epsilon-O, pressurized to 6 GPa by LDA -> volume 8.8 Å³/atom
ZrHfCrC (P-6m2) by SevenNet-l3i5 (machine-learned potential) -> volume 15.6 Å³/atom
rhombohedral Al2Ga5P3Sb4 (R3m), (0001) biaxial strain, ε = +1% by r2SCAN -> volume 25.5 Å³/atom
triclinic C6H4F4I2N2 (P-1) by SevenNet-0+D3(BJ) (machine-learned potential) -> volume 13.9 Å³/atom; vs expt.: volume 15.10 Å³/atom (180 K, diffraction)
monoclinic CdNaRbTe2 (P2/m) by PBEsol -> volume 34.7 Å³/atom
tetragonal Pt8Zr (I4/mmm) by BLYP -> volume 17.1 Å³/atom
C6H8B2Te4 (P-1) by HSE06+D3 -> volume 17.6 Å³/atom
trigonal CaO3Zn2 (P3m1), pressurized to 12 GPa by rigid-ion Morse (force field) -> volume 12.5 Å³/atom